DFT results

rVV10 gives MnFeSe2 in P-4m2 (remark: without LO-TO splitting) an ω_max(Γ) of 315 cm⁻¹.
GFN1-xTB (tight binding) predicts that AsB2N in P-4m2 (under biaxial strain of +1% in the (001) plane) (remark: without LO-TO splitting) has an ω_max(Γ) of 848 cm⁻¹.
DFT (PBEsol) gives In4AsPSb2 in I-4 (+1% uniaxial strain along [001]) (remark: without LO-TO splitting) an ω_max(Γ) of 298 cm⁻¹.
PET-OMAD-S+D3(BJ) (machine-learned potential) predicts that BaCa3CdTe5 in Cm (remark: without LO-TO splitting) has an ω_max(Γ) of 211 cm⁻¹.
PET-OMat-S (machine-learned potential) gives MgS6Sr5 in C2/m (remark: without LO-TO splitting) an ω_max(Γ) of 257 cm⁻¹.
rVV10 predicts that TeAt in P-1 (remark: doubtful: this method may have relaxed the cell to another structure than the given one; without LO-TO splitting) has an ω_max(Γ) of 138 cm⁻¹.
r2SCAN meta-GGA predicts that Cd2STe2Zn in P3m1 (remark: without LO-TO splitting) has an ω_max(Γ) of 274 cm⁻¹.
DFT (PBEsol) gives GeLa2Zn3 in Pmm2 (remark: without LO-TO splitting) an ω_max(Γ) of 209 cm⁻¹.
GFN1-xTB (tight binding) predicts that MoN6Ti5 in P4/mmm (remark: without LO-TO splitting) has an ω_max(Γ) of 398 cm⁻¹.
PET-MAD-S 1.6 (machine-learned potential) gives MgPb2SSe2 in Cmc2_1 (at the lattice parameters of MgHg2SSe2) (remark: without LO-TO splitting) an ω_max(Γ) of 441 cm⁻¹.
HSE06 hybrid DFT predicts that SnV2 in I4/mmm (under biaxial strain of +2% in the (100) plane) (remark: without LO-TO splitting) has an ω_max(Γ) of 307 cm⁻¹.
rVV10 predicts that HfPt2Se6 in R-3 (on the lattice of HfPt2S6) (remark: without LO-TO splitting) has an ω_max(Γ) of 231 cm⁻¹.
HSE06 hybrid DFT gives LaIr in R-3m (on the lattice of LaCo) (remark: without LO-TO splitting) an ω_max(Γ) of 160 cm⁻¹.
r2SCAN meta-GGA gives orthorhombic Mo2O8Zr (uniaxial strain ∥ [001]: +1%) (remark: without LO-TO splitting) an ω_max(Γ) of 1014 cm⁻¹.
HSE06 hybrid DFT gives TiSn in P63/mmc (remark: without LO-TO splitting) an ω_max(Γ) of 269 cm⁻¹.
DFT (PBEsol) gives CdGeLi2S2Se2 in P1 (remark: without LO-TO splitting) an ω_max(Γ) of 397 cm⁻¹.
DFT (PBEsol) gives Hf6MoWCo4 in I4/mmm (remark: without LO-TO splitting) an ω_max(Γ) of 204 cm⁻¹.
r2SCAN+rVV10 predicts that ZrWPtS6 in P3m1 (remark: without LO-TO splitting) has an ω_max(Γ) of 382 cm⁻¹.
PET-MAD-S 1.6 (machine-learned potential) gives SiC in Imm2 (remark: without LO-TO splitting) an ω_max(Γ) of 883 cm⁻¹. Measurements on SiC (3C (zinc blende), F-43m) find a highest zone-centre phonon of 797.5 cm⁻¹ (292 K, FTIR reflectance).
optB88-vdW predicts that Cl6HgPb in R-3 (remark: without LO-TO splitting) has an ω_max(Γ) of 237 cm⁻¹.
rVV10 predicts that PtTe in R-3m (+2.4% uniaxial strain along [1-100]) (remark: without LO-TO splitting) has an ω_max(Γ) of 161 cm⁻¹. In the lab, PtTe (R-3m) shows a highest zone-centre phonon of 185.1 cm⁻¹ (film, Raman).
DFT (PBEsol) gives In3NSb2 in I-4m2 (remark: without LO-TO splitting) an ω_max(Γ) of 323 cm⁻¹.
MACE-MPA-0 (machine-learned potential) gives AgHf2Ti in P4/mmm (remark: without LO-TO splitting) an ω_max(Γ) of 201 cm⁻¹.
r2SCAN meta-GGA predicts that AgAuPtY in I-4m2 ([001] axis strained by +1%, remaining dimensions unchanged) (remark: without LO-TO splitting) has an ω_max(Γ) of 183 cm⁻¹.